DFT results

Within DFT (r2SCAN), BaO6W2 (space group No. 12) is found to have a cell volume per atom of 15.1 Å³ per atom. CrO6SmTe (space group No. 163) was studied in PBE0, where its cell volume per atom equals 12.7 Å³ per atom. Within DFT (r2SCAN), CrGa4 (space group No. 58) is found to have a cell volume per atom of 17.6 Å³ per atom. Within r²SCAN+rVV10, AsBa2Cl (space group No. 166) is found to have a cell volume per atom of 35.9 Å³ per atom. V5Co (space group Cmmm) was studied in DFT (r2SCAN), where its cell volume per atom equals 12.7 Å³ per atom. stannite CuInSe4Zn2 was studied in DFT (r2SCAN), where its cell volume per atom equals 23.6 Å³ per atom. Within DFT (r2SCAN), In2Pt3 (space group No. 194) is found to have a cell volume per atom of 18.9 Å³ per atom. Within DFT (r2SCAN), Mg2SnGeN4 (space group Pmn21) is found to have a cell volume per atom of 12.7 Å³ per atom. Within DFT (r2SCAN), Ho2Th (space group No. 166) is found to have a cell volume per atom of 31.2 Å³ per atom. Within r²SCAN+rVV10, InSTe (space group No. 7) is found to have a cell volume per atom of 27.7 Å³ per atom. CsCa(N3)3·H2O (space group No. 2) was studied in DFT (r2SCAN), where its cell volume per atom equals 15.1 Å³ per atom. Within DFT (r2SCAN), AlMg3 (space group No. 139) (spin-unpolarized) is found to have a cell volume per atom of 20.6 Å³ per atom. Within DFT (r2SCAN), magnesium germanium arsenide (MgGeAs2) (space group No. 122) is found to have a cell volume per atom of 24.6 Å³ per atom. As7In8Sb (space group No. 216) was studied in r²SCAN+rVV10, where its cell volume per atom equals 28.9 Å³ per atom. Within DFT (r2SCAN), P4RuSi4 (space group No. 1) is found to have a cell volume per atom of 16.8 Å³ per atom. Within r²SCAN+U+rVV10, O6Sc3V (space group No. 148) is found to have a cell volume per atom of 11.4 Å³ per atom. Within r²SCAN+rVV10, Ag3BiTe3 (space group No. 148) is found to have a cell volume per atom of 27.9 Å³ per atom. Within hybrid DFT (HSE06), LaOPZn (space group No. 129) is found to have a cell volume per atom of 18.2 Å³ per atom. Within DFT (r2SCAN), Mg2Si2Th (space group No. 164) is found to have a cell volume per atom of 23.7 Å³ per atom. LiBC (space group P63/mmc) was studied in DFT (r2SCAN), where its cell volume per atom equals 7.6 Å³ per atom. Mn3O8Zn2 (space group No. 186) was studied in hybrid DFT (HSE06), where its cell volume per atom equals 10.2 Å³ per atom. half-Heusler LiCdP (space group F-43m) was studied in DFT (r2SCAN), where its cell volume per atom equals 18.8 Å³ per atom. Within r²SCAN+rVV10, Hg3Te4Tl2 (space group No. 15) is found to have a cell volume per atom of 32.2 Å³ per atom. As measured, it has a volume of 31.42 Å³/atom (293 K, diffraction). Within r²SCAN+U, Li9Mn10O20 (space group No. 1) is found to have a cell volume per atom of 9.4 Å³ per atom. Within DFT (r2SCAN), Ag3F8 (space group No. 14) is found to have a cell volume per atom of 13.6 Å³ per atom. As measured, Ag3F8 (P21/c) has a volume of 13.71 Å³/atom (diffraction). Within DFT (r2SCAN), BaBe2P2 (space group I4/mmm) is found to have a cell volume per atom of 18.1 Å³ per atom. Within DFT (r2SCAN), tetragonal diiron boride (space group No. 140) is found to have a cell volume per atom of 9.2 Å³ per atom. Experiment gives it a volume of 9.24 Å³/atom (diffraction). GaO3Sc (space group No. 185) was studied in DFT (r2SCAN), where its cell volume per atom equals 10.9 Å³ per atom. Within DFT (r2SCAN), Ba2O4Y (space group No. 139) is found to have a cell volume per atom of 18.4 Å³ per atom. Within DFT (r2SCAN), CuH2Pd3 (space group No. 65) is found to have a cell volume per atom of 10.4 Å³ per atom. Ti5NbFe4 (space group R-3m) was studied in revTPSS, where its cell volume per atom equals 13.4 Å³ per atom. Within r²SCAN+rVV10, V9Te8 (space group P1) is found to have a cell volume per atom of 22.6 Å³ per atom.